We ran PBE on a (001) slab of NaZnF3 (Pnma, #62) (10.8 Å thick layer) and found that its electron affinity is 3.4 eV.
When a two-dimensional structure of 2H-WTe2 (P63/mmc, #194) (2 layers thick) is calculated with revPBE, the mean electron mass is 0.47 m_e.
We ran PET-OMat-S (machine-learned potential) on PdNiGe2 (Pmn21) and found that its volume is 15 Å³/atom.
We ran PBE on the (110) surface of rock-salt KCl (Fm-3m) (15.8 Å film) and found that its computed smallest direct gap is 4.350 eV. Measurements on bulk KCl (Fm-3m) find a band gap of 8.7 eV.
When a (11-20) slab of SrFCl (P63/mmc, #194) (6.2 Å thick layer) is calculated with HSE06@PBE, the electron affinity is 1.2 eV.
We ran PBE on a (001)-oriented film of HfC (≈12 Å thick, Hf → Zr substitution at the outermost Hf sites) and found that its computed band gap is 0.0 eV.
When MnPS3 (C2/m) is calculated with LDA, the largest spin moment on one atom is 4.521 μB. Experiment gives MnPS3 (C2/m) an ordered moment of 4.43 μB (for Mn, by neutron diffraction).
We ran PET-OMat-S+D3(BJ) (machine-learned potential) on InGa3Se2S2 (P3m1) and found that its shear modulus (Hill average) is 16.99 GPa, its Young's modulus (Hill average) is 42.73 GPa, its highest zone-centre vibration of the computed cell is 326.6 cm⁻¹, its energy of mixing from In2SeS and Ga2SeS in the P-6m2 structure is 26.22 meV/atom and its Poisson's ratio (Hill average) is 0.257.
When the (100) surface of Al2Cu (C2/m) (13.4 Å film) is calculated with LDA, the surface energy is 1.1 J/m2.
When Mn_Ti in ZrTiH2 (Pmmm, #47) (1-in-8 replacement) is calculated with PBEsol, the substitution energy is 1.2 eV.
We ran r2SCAN on Cu3TaSe2S2 (Cmm2) (remark: doubtful: it includes the strain energy of another functional's geometry) and found that its energy of mixing from Cu3TaS4 and Cu3TaSe4 in the P-43m structure is -2.959 meV/atom.
We ran MACE-MPA-0 (machine-learned potential) on a (10-10) slab of CuO (P63mc, #186) (10.8 Å thick layer) and found that its surface energy is 0.5 J/m2.
We ran PBEsol on the (001) surface of B20 CoSi (P213) (6.6 Å film) and found that its work function is 4.6 eV. When CoSi (P213) is measured, the work function is 4.87 eV (polycrystal).
When BaAsBr (Cc, #9) is calculated with PBEsol, the volume is 33 Å³/atom.
We ran LDA on SrSi (Cmcm, #63) and found that its lattice constant a is 4.703 Å, its lattice constant b is 11.15 Å, its lattice constant c is 3.968 Å, its density is 3.694 g/cm³, its mean distance to the nearest neighbour is 2.820 Å and its shortest distance between two atoms is 2.448 Å. When it is measured, a = 4.826, b = 11.337, c = 4.052 Å (on the paper's own axes) and the density is 3.47 g/cm³ (CrB type (CaSi isotype), single crystal, X-ray density).
We ran PBEsol on Si6BiGe5 (P1) (close pair) (remark: doubtful) and found that its interaction energy of the pair (negative for attraction) is 0.084 eV.
When rocksalt MgSe is calculated with PBEsol+D3(BJ), the mean electronic relative permittivity is 6.746. In the lab, it shows an electronic permittivity of 5.9 (rock salt).
We ran PBE on a (110) slab of Ge2N2O (Imm2, #44) (5.9 Å thick layer) and found that its surface energy is 1.5 J/m2.
When a (100) slab of Ag3Al (I4/mmm, #139) (8.0 Å thick layer) is calculated with PBEsol (remark: doubtful: the k-mesh, or the interpolation on it, may be too coarse), the density of states within about 0.2 eV of the Fermi level is 0.385 states/eV per atom.
We ran MACE-MPA-0 (machine-learned potential) on Na_i^{0} in Na2S (Pnma, #62) (24-atom simulation cell, S-rich chemical potentials) and found that its defect formation energy is 2.7 eV.
We ran AM05 on a (110) slab of RuNiSi2 (P4/mmm, #123) (8.2 Å thick layer) and found that its computed band gap is 0.0 eV.
When a (001) slab of scheelite-type CaMoO4 (I41/a, #88) (5.8 Å thick layer) is calculated with PBEsol, the electron affinity is 3.9 eV.
We ran PBEsol on N_O (next to 2 Ru and 1 W) in WRuO4 (P-421m, #113) (1-in-16 replacement) and found that its density of states within about 0.4 eV of the Fermi level is 0.277 states/eV per atom.
When FeCo2 (P-3m1) is calculated with MEAM (force field), the volume is 11 Å³/atom.
When ZrSi2 (Cmcm) is calculated with PET-OMAD-S (machine-learned potential), the volume is 16 Å³/atom. In experiments on it, the volume is 16.79 Å³/atom (diffraction).
We ran MS2 on MgZnAl4O8 (F-43m, #216) (remark: doubtful: it includes the strain energy of another functional's geometry) and found that its energy of formation is -2.9 eV/atom.
We ran MACE-MPA-0+D3(BJ) (machine-learned potential) on In3GaAs3P (Amm2, #38) and found that its shear modulus (Hill average) is 23.31 GPa, its Young's modulus (Hill average) is 61.94 GPa, its energy of mixing from In3GaP4 and In3GaAs4 in the Amm2 structure is 11.03 meV/atom, its Poisson's ratio (Hill average) is 0.329, its Vickers hardness (empirical estimate) is 3.520 GPa and its longitudinal speed of sound in a polycrystal is 4.175 km/s.
When V_Al^{0} (next to 3 As and 1 P) in Al3PAs2 (Imm2, #44) (supercell size: 54 atoms) is calculated with r2SCAN (remark: doubtful: the moment doesn't fit the electron count, so bands are partly filled on this k-mesh), the computed widest gap near the Fermi level is 1.145 eV and the computed gap between filled and empty levels is 0.000 eV.
When Ge8S4TeSe3 (Cm) is calculated with rev-vdW-DF2, the volume is 23 Å³/atom.
We ran PBEsol on a (010) slab of GaAlNP (Cm, #8) (3.5 Å thick layer) and found that its mean distance to the nearest neighbour is 1.933 Å, its distance between the film's outermost nuclei is 3.436 Å and its shortest distance between two atoms is 1.795 Å.
We ran MACE-MPA-0 (machine-learned potential) on Ni2Cu5 (C2/m) and found that its lowest optical phonon at the zone centre (negative if imaginary) is 126.1 cm⁻¹.
When CoNi3Si8 (Pm-3m) is calculated with PBEsol, the lattice constant a is 5.355 Å.